Task: estimate the GW (G₀W₀@PBEsol) result for zinc-blende ZnTe ((001) biaxial strain, ε = +2%).
Answer: theoretical smallest direct gap 2.025 eV
In the lab, unstrained ZnTe (sphalerite, F-43m) shows a band gap of 2.25 eV (at Γ).

Task: estimate the PET-OMat-S (machine-learned potential) result for Fe5B2P (I4/mcm).
Answer: volume 9.5 Å³ per atom
Measurements on it find a volume of 9.70 Å³/atom (diffraction).

Q: What does GFN1-xTB (tight binding) give for boron nitride (BN) (Fmm2) (-1.2% [100] uniaxial strain)?
A: The mean electron effective mass is 0.94 electron masses.

Q: What does PET-OMat-S (machine-learned potential) give for VPtSi (F-43m) (using the VCoSi cell parameters)?
A: The bulk modulus is 413 GPa.

Task: estimate the PET-OMat-S (machine-learned potential) result for SrScFeMnO₆ (R3).
Answer: elastic constant C44 72.45 GPa

Task: estimate the GW (G₀W₀@PBE) result for Na<sub>3</sub>Cl<sub>2</sub>Br (P-6m2) ((0001) biaxial strain, ε = +1.5%).
Answer: theoretical band gap 6.52 eV

Task: estimate the DFT (LDA) result for 1T-tin(IV) selenide (shear strain of +5.4% between the [1-100] and [0001] directions).
Answer: mean electron effective mass 0.29 electron masses
Experimentally, unstrained SnSe2 (trigonal, P-3m1) has an electron mass of 2.9 m_e (density-of-states).

Q: What does DFT-PBE give for wolframite-type scandium orthotantalate?
A: The volume is 12.0 Å³ per atom.